Within r2SCAN meta-GGA, Ga3PAs2 in I-4m2 (+2.4% biaxial strain in the (001) plane) is found to have a volume of 22 Å³/atom. tetragonal ordered ScP0.5Sb0.5 in P4/mmm, No. 123 was studied in GGA-PBEsol, where its volume equals 21 Å³/atom. Within PET-OMAD-S (machine-learned potential), ZrNi4Ag in F-43m (-1.2% biaxial strain in the (001) plane) is found to have a volume of 13 Å³/atom. Within optPBE-vdW, hexagonal magnesium lanthanum mercury phosphide (Mg2LaHgP3) in P63/mmc, No. 194 is found to have a volume of 25 Å³/atom. When unstrained BaZnBO3F (P-6) is measured, the volume is 13.59 Å³/atom (diffraction). Within r2SCAN meta-GGA, BaZnBO3F in P-6 (+2% biaxial strain in the (11-20) plane) is found to have a volume of 14 Å³/atom. Within HISS, hexagonal PtPd intermetallic in P63/mmc, No. 194 is found to have a volume of 15 Å³/atom. Within GGA-PBEsol, cubic ordered Sn0.5Ge2.5N4 in F-43m, No. 216 ((001) biaxial strain, ε = +1.6%) is found to have a volume of 11 Å³/atom. tetragonal vanadium nickel silicide (VNi2Si3) in P-4m2, No. 115 was studied in DFT-LDA, where its volume equals 13 Å³/atom. monoclinic ordered Sr0.5Ca0.5PbTe0.5SeS0.5 in Pm, No. 6 was studied in PET-OMat-S (machine-learned potential), where its volume equals 30 Å³/atom. orthorhombic ordered Sc0.75Ga0.25N in Cmmm, No. 65 ((010) biaxial strain, ε = -1.5%) was studied in r2SCAN meta-GGA, where its volume equals 11 Å³/atom. Measurements on unstrained Ti3Ir (Pm-3n) find a volume of 15.71 Å³/atom (diffraction). Within SevenNet-l3i5 (machine-learned potential), A15 Ti3Ir in Pm-3n, No. 223 ((001) biaxial strain, ε = +1.2%) is found to have a volume of 16 Å³/atom. tetragonal Al2Se2Te in I41md, No. 109 (2 GPa) was studied in OFR2, where its volume equals 26 Å³/atom. Within PET-OMat-S (machine-learned potential), Mg2ZnO3 in Immm (+0.8% uniaxial strain along [001]) is found to have a volume of 10 Å³/atom. Pt3Cu2Ga in P2/m was studied in GGA-PBEsol, where its volume equals 14 Å³/atom. rhombohedral In5Al2As5Bi2 in R3m, No. 160 was studied in r2SCAN meta-GGA, where its volume equals 29 Å³/atom. Within DFT-LDA, Na2LiTaS4 in P-42m (-1% uniaxial strain along [100]) is found to have a volume of 33 Å³/atom. Measurements on unstrained InP (F-43m) find a volume of 25.41 Å³/atom (diffraction). rock-salt indium(III) phosphide (uniaxial strain ε = -1.5% along [111]) was studied in DFT-LDA, where its volume equals 20 Å³/atom. BaScSiF in P4/nmm was studied in HSE06 hybrid DFT, where its volume equals 25 Å³/atom. Within r2SCAN meta-GGA, LaY2NC2 in P-3m1 is found to have a volume of 17 Å³/atom. orthorhombic ordered TiTa0.5Nb0.5C2 in Pmm2, No. 25 was studied in GGA-PBEsol, where its volume equals 10 Å³/atom. Within MS1, tetragonal magnesium germanium nitride in I-42d, No. 122 is found to have a volume of 12 Å³/atom. tetragonal lanthanum nickel arsenide (La2NiAs2) in I4/mmm, No. 139 was studied in HSE12, where its volume equals 27 Å³/atom. trigonal Pd9AlSn2 intermetallic in P-3m1, No. 164 was studied in HSE06 hybrid DFT, where its volume equals 16 Å³/atom. Li3BrI2 in Imm2 was studied in PET-OMat-S+D3(BJ) (machine-learned potential), where its volume equals 28 Å³/atom. monoclinic Sn2HfGeN4 in Cm, No. 8 was studied in r2SCAN meta-GGA, where its volume equals 15 Å³/atom. Within HSE06 hybrid DFT, Ta2CSi in Pmc21 is found to have a volume of 14 Å³/atom. Experiment gives BaZrO3 (Pm-3m) a volume of 14.73 Å³/atom (diffraction). rhombohedral BZO in R-3c, No. 167 was studied in SG4, where its volume equals 15 Å³/atom. orthorhombic ordered CsSnCl2.5I0.5 in Amm2, No. 38 was studied in SevenNet-l3i5 (machine-learned potential), where its volume equals 39 Å³/atom. Within r2SCAN meta-GGA, CuTaGe in I4/mmm is found to have a volume of 15 Å³/atom. Within PET-OMat-S (machine-learned potential), CsYTe2 in R3m is found to have a volume of 40 Å³/atom. Ga3AlN4 in R3m (+1.6% uniaxial strain along [11-20]) was studied in r2SCAN meta-GGA, where its volume equals 11 Å³/atom. CdHgMg4S6 in P3m1 was studied in GGA-PBEsol, where its volume equals 23 Å³/atom.